Calculated properties

Formula; Space group; Case; Theory; Result; experiment
Hf6C; P-31m; -; SOGGA; ΔE_f -0.3 eV atom⁻¹; -
Ag3 K1 S2 Se2 Zr1; Cmm2; biaxial ε_∥ = +1%, (001) plane; DFT-PBEsol; V/N 27 Å³ per atom; -
C34H44; P-1; -; HSE06+D3; calculated VBM–CBM gap 2.2 eV; -
CdHg3S3Te; R3m; -; DFT-PBEsol; bulk modulus K 54 GPa; -
Al1 Ca5 Mg4; P4/mmm; -; rev-vdW-DF2; electronic density of states near the Fermi level (within about 0.2 eV) 0.697 states/eV per atom; -
Ti4CoCu; P4/mmm; -1% biaxial strain in the (110) plane; DFT-r2SCAN; "electronic density of states near the Fermi level (within about 0.2 eV) 0.587 states/eV per atom; spin polarization near the Fermi level 1.71 %; largest atomic spin magnetic moment 1.145 Bohr magnetons; energy relative to the unstrained structure 2.193 meV per atom; mean in-plane stress (negative in compression) -2.194 GPa"; -
La1 Rb1 Se2; R-3m; -; LMBJ; calculated VBM–CBM gap 2.9 eV; -
Cr2 Re3; P4/mmm; -; DFT-PBEsol; ΔE_f 0.1 eV atom⁻¹; -
Cu2 F6 Mn1; C2/m; -; PET-OMat-S (machine-learned potential); V/N 12 Å³ per atom; -
La7 O12 Y1; Pm; -; WC; calculated smallest direct gap 2.628 eV; -
dibarium trisilicate; P2_1; biaxial ε_∥ = +1.5%, (001) plane; DFT-PBEsol; static dielectric constant κ 10; unstrained Ba2Si3O8 (P21/c): static permittivity 8.2 (polycrystal, 98.6% dense, Hakki-Coleman resonator)
Zr6NiGe2; P-62m; -; DFT-r2SCAN; electronic density of states near the Fermi level (within about 0.2 eV) 1.033 states/eV per atom; -